Simulation summary

At the PBEsol level, Si7CGe6 (R3) shows a theoretical widest gap near the Fermi level of 0.515 eV and a theoretical gap between filled and empty levels of 0.515 eV.
According to HSE06, CMo<sub>5</sub>N<sub>5</sub>Nb (Pm) has a volume of 10.0 Å³ per atom.
At the r2SCAN level, the CsKNaP (10-10) surface (P-3m1) (9.0 Å film) shows a mean distance to the nearest neighbour of 3.055 Å, a distance between the film's outermost nuclei of 8.554 Å and a shortest distance between two atoms of 2.667 Å.
At the optB88-vdW level, Nb (Fd-3m) shows a volume of 19.1 Å³ per atom. In the lab, Nb (Im-3m) shows a volume of 18.07 Å³/atom (diffraction).